{"formula": "Ru9Ir7", "sg": "P3m1", "xc": "BEEF-vdW", "remark": "doubtful: it includes the strain energy of another functional's geometry", "ΔEf [eV atom⁻¹]": 0.00}
{"formula": "TiHf3S8", "sg": "R-3m", "case": "2D sheet, 1L", "xc": "rVV10", "ΔEf [eV atom⁻¹]": -1.53}
{"formula": "Al3In4P5Sb2", "sg": "Cm", "xc": "r2SCAN+D3(BJ)-ATM", "ΔEf [eV atom⁻¹]": -0.38}
{"formula": "CoRhHfSc", "sg": "F-43m", "xc": "OFR2", "remark": "doubtful: it includes the strain energy of another functional's geometry", "ΔEf [eV atom⁻¹]": -0.65}
{"formula": "Al2Mg2S3Te2", "sg": "P-3m1", "xc": "rev-vdW-DF2", "remark": "doubtful: it includes the strain energy of another functional's geometry", "ΔEf [eV atom⁻¹]": -1.08}
{"formula": "IrRu2W", "sg": "Cmcm", "xc": "DFT (PBEsol)", "ΔEf [eV atom⁻¹]": -0.24}
{"formula": "Ca4N2BrI", "sg": "R-3m", "xc": "r2SCAN+rVV10+SOC", "remark": "doubtful: it includes the strain energy of another functional's geometry", "ΔEf [eV atom⁻¹]": -1.64}
{"formula": "Ga4CuPt2Ba", "sg": "R-3m", "xc": "DFT (PBEsol)", "ΔEf [eV atom⁻¹]": -0.53}
{"formula": "CuPdCa3", "sg": "P2_1/m", "xc": "HSE06 hybrid DFT", "remark": "doubtful: it includes the strain energy of another functional's geometry", "ΔEf [eV atom⁻¹]": -0.38}
{"formula": "beta-V2Cu2O7", "sg": "C2/c", "xc": "AM05", "remark": "not the ground state; doubtful: it includes the strain energy of another functional's geometry", "ΔEf [eV atom⁻¹]": -1.72}
{"formula": "Hg6BeMgS8", "sg": "F-43m", "xc": "DFT (PBEsol)", "remark": "doubtful: two programs disagree under PBEsol", "ΔEf [eV atom⁻¹]": -0.40}
{"formula": "Ag2AlBSe4", "sg": "I-4", "xc": "PBEsol+D3(BJ)", "remark": "doubtful: it includes the strain energy of another functional's geometry", "ΔEf [eV atom⁻¹]": -0.25}
{"formula": "Y3Sc3RhPbSi", "sg": "P-6", "xc": "DFT-LDA", "remark": "doubtful: it includes the strain energy of another functional's geometry", "ΔEf [eV atom⁻¹]": -0.64}
{"formula": "AcCsSSe", "sg": "R3m", "xc": "MACE-MPA-0 (machine-learned potential)", "ΔEf [eV atom⁻¹]": -1.82}
{"formula": "CaRhCoP2", "sg": "I-4m2", "xc": "PET-OMat-S (machine-learned potential)", "ΔEf [eV atom⁻¹]": -0.89}
{"formula": "Ag3Cu2NiIr", "sg": "Cm", "xc": "HSE06 hybrid DFT", "ΔEf [eV atom⁻¹]": 0.30}
{"formula": "SnGeSi6", "sg": "P-42m", "xc": "DFT (PBEsol)", "ΔEf [eV atom⁻¹]": 0.07}
{"formula": "AlGaMgSe2TeS", "sg": "P1", "xc": "DFT-LDA", "ΔEf [eV atom⁻¹]": -0.83}
{"formula": "W2LuYN6", "sg": "C2/c", "xc": "optPBE-vdW", "remark": "doubtful: it includes the strain energy of another functional's geometry", "ΔEf [eV atom⁻¹]": -1.13}
{"formula": "ZnCuNiY", "sg": "R3m", "xc": "DFT (PBEsol)", "ΔEf [eV atom⁻¹]": -0.31}
{"formula": "Fr5Br4I", "sg": "Immm", "xc": "HSE06 hybrid DFT", "ΔEf [eV atom⁻¹]": -1.84}
{"formula": "Al2In2CaSrTe8", "sg": "P422", "xc": "r2SCAN meta-GGA", "ΔEf [eV atom⁻¹]": -0.93}
{"formula": "Zn2La3Sr", "sg": "P4/mmm", "xc": "r2SCAN meta-GGA", "ΔEf [eV atom⁻¹]": -0.18}
{"formula": "Cs3TlCd2Ti2O8", "sg": "P-4", "xc": "r2SCAN meta-GGA", "ΔEf [eV atom⁻¹]": -2.16}
{"formula": "ZnAgAuPt", "sg": "P4mm", "xc": "r2SCAN meta-GGA", "ΔEf [eV atom⁻¹]": -0.27}
{"formula": "Sn5PbTe6", "sg": "C2/m", "xc": "SCAN", "remark": "doubtful: it includes the strain energy of another functional's geometry", "ΔEf [eV atom⁻¹]": -0.24}
{"formula": "V2GeO6", "sg": "C2/m", "xc": "r2SCAN meta-GGA", "ΔEf [eV atom⁻¹]": -2.29}
{"formula": "Sn2Ta", "sg": "I4/mcm", "xc": "r2SCAN meta-GGA", "ΔEf [eV atom⁻¹]": 0.04}
{"formula": "α-MgCl2", "xc": "r2SCAN+D3(BJ)", "ΔEf [eV atom⁻¹]": -2.21, "measured": "formation enthalpy -641.7 kJ/mol (298 K, reviewed thermochemical data)"}
{"formula": "Al4Au3PdCa4Ge4", "sg": "R3m", "xc": "r2SCAN meta-GGA", "ΔEf [eV atom⁻¹]": -0.57}
{"formula": "TiCu3Ag5", "sg": "Imm2", "xc": "HSE06 hybrid DFT", "remark": "doubtful: it includes the strain energy of another functional's geometry", "ΔEf [eV atom⁻¹]": 0.13}
{"formula": "Al4GaIr", "sg": "I4_1/amd", "xc": "r2SCAN+rVV10+SOC", "remark": "doubtful: it includes the strain energy of another functional's geometry", "ΔEf [eV atom⁻¹]": -0.46}